How well do first-principles methods describe C12H7O3F (P-1)?

Volume
- measured: 9.89 Å³/atom (170 K, diffraction)
- measured: 9.84 Å³/atom (120 K, diffraction)
- measured: 9.90 Å³/atom (120 K, diffraction)
- calculated, r2SCAN+rVV10: 9.3 Å³/atom
- calculated, HSE06+D3: 9.99 Å³/atom